When SnTl₂S₃ in C2/m (r2SCAN+rVV10 optimized structure) is calculated with GLLB-SC, the calculated band gap is 1.71 eV. Measurements on it find a band gap of 1.44 eV (indirect).
When NaB₁₅ in Imma (r2SCAN-optimized structure) is calculated with HISS, the calculated band gap is 0.80 eV.
We ran r2SCAN, corrected for spin-orbit coupling on Sn₂Na₃ClF₆ in R-3c and found that its calculated band gap is 3.64 eV. When it is measured, the optical gap is 3.88 eV (UV-vis-NIR diffuse reflectance edge).
When columbite calcium metaniobate (r2SCAN-optimized structure) is calculated with LC-ωPBE, the calculated band gap is 10.99 eV.
We ran HSE06 on TaTlS₃ in Pnma (r2SCAN-optimized structure) and found that its calculated band gap is 1.09 eV. When TaTlS3 (Pnma) is measured, the optical gap is 0.78 eV (at an unstated temperature).
When α-CoI2 in P-3m1 (on the r2SCAN+U+rVV10 structure) is calculated with G0W0 from r2SCAN with spin-orbit coupling, the calculated band gap is 2.20 eV.
We ran revPBE on lead hexaferrite in P6₃/mmc and found that its calculated band gap is 0.13 eV. Measurements on PbFe12O19 (P63/mmc) find a band gap of 2.3 eV.
When calcium hexaboride in Pm-3m is calculated with rev-vdW-DF2, the calculated band gap is 0.00 eV. When it is measured, the band gap is 1.15 eV (cubic hexaboride, single crystal, ARPES combined with RIXS and x-ray absorption).
We ran PBE0 on Pb₂V₃O₁₈Se₅ in Pnma and found that its calculated band gap is 4.75 eV. In experiments on Pb2V3O18Se5 (orthorhombic), the band gap is 3.14 eV.
When Pb₂VO₈Se₂Cl in P2₁ (r2SCAN-optimized structure) is calculated with HSE06, the calculated band gap is 2.49 eV. In experiments on Pb2VO8Se2Cl (monoclinic), the band gap is 2.41 eV.
When AgAsSe₂ in R-3m is calculated with HSE06, the calculated band gap is 0.41 eV. Experimentally, AgAsSe2 (rocksalt (B1), Fm-3m) has a band gap of 0.9 eV.
We ran r2SCAN0 on tetragonal spinel lithium zinc niobate and found that its calculated band gap is 5.80 eV.